Mg5S4Se (space group I-4m2); DFT-PBEsol; calculated largest energy gap near the Fermi level 2.849 eV; calculated energy of the lowest unoccupied state relative to the highest occupied state 2.849 eV
2H-WSSe, two-dimensional crystal, thickness of 2 layers; HSE06@PBE; calculated band gap 1.52 eV; vs observed: WSSe (P3m1): optical gap = 1.89 eV (film, 1 layer, 4 K, reflectance contrast and photoluminescence)
Si2N2O (space group Cmc21), neutral N vacancy, 30-atom cell; DFT-PBEsol; average outward breathing displacement of the defect's nearest neighbours -0.087 Å; maximum displacement of a host atom from its unrelaxed position 0.281 Å
tungsten, (110) face, 15.6 Å thick; DFT-PBEsol; work function φ 4.88 eV; vs observed: work function = 5.22 eV (bcc, (110) face)
Co2 Mo2 Ni1 (space group #139), Ga substituting for Co (Ga_Co), 1 in every 10 substituted; DFT-PBEsol; unit cell dimension a 2.597 Å; c-axis lattice parameter 18.44 Å; doped-site bond distance d_avg, averaged over the 12 nearest neighbours 2.598 Å; relative change in mean atomic volume 0.929 %
Fe1 Ge2 Pd1 Sr1 (space group #119), (100) face, 6.4 Å thick; DFT-PBEsol; electronic density of states near the Fermi level (within about 0.2 eV) 0.617 states/eV per atom; spin polarisation near the Fermi level -27.91 %; maximum local spin moment 2.031 μB
diamond cubic Si (space group Fd-3m); PET-MAD-S 1.6 (machine-learned potential); max. Γ phonon freq. (computed cell) 510.1 1/cm
Ag3 Sn1 (space group #59), (100) face, 4.7 Å thick; DFT (LDA); average distance from each atom to its closest neighbor 2.873 Å; separation of the film's two opposite outermost atomic planes 2.483 Å; shortest nearest-neighbor distance 2.862 Å
Bi2 Sb2 Se1 Te5 (space group #12), two-dimensional crystal, thickness of 3 layers; r²SCAN+rVV10; calculated band gap 0.48 eV
C2 Ge2 Si3 Ta1 (space group #8), Al substituting for Si (Al_Si) (site 1 of 3), 1 in every 9 substituted; DFT-PBE; electronic density of states near the Fermi level (within about 0.4 eV) 0.210 states/eV per atom
HgPSe3 (space group C2/c), sheet, 1 layer; r²SCAN+D3(BJ); electron affinity χ 4.21 eV
Ag2 Ni3 Sn2 (space group #8), (010) face, 10.0 Å thick; DFT-r2SCAN; electronic density of states near the Fermi level (within about 0.2 eV) 0.607 states/eV per atom
Ag2 Sr1 (space group #74), (110) face, 8.0 Å thick; DFT-r2SCAN; electronic density of states near the Fermi level (within about 0.2 eV) 0.469 states/eV per atom
HfSnSiGeO8 (space group Cmm2); DFT-PBEsol; Voigt–Reuss–Hill shear modulus 120.7 GPa; Young's modulus (Voigt–Reuss–Hill average) 309.0 GPa; max. Γ phonon freq. (computed cell) 825.5 1/cm; energy of mixing ΔE_mix (reference states: Sn₂SiGeO₈ and Hf₂SiGeO₈, both in space group Cmmm) 9.339 meV per atom; VRH Poisson's ratio 0.280; polycrystalline longitudinal elastic wave velocity v_l 7.526 km/s
Sr2HfSnO6 (space group I4/m); SevenNet-l3i5 (machine-learned potential); atomic volume 13.8 Å³/atom
cubic potassium fluorosilicate, (110) face, 5.7 Å thick; PET-MAD-S 1.6 (machine-learned potential); surface energy γ 0.25 J/m²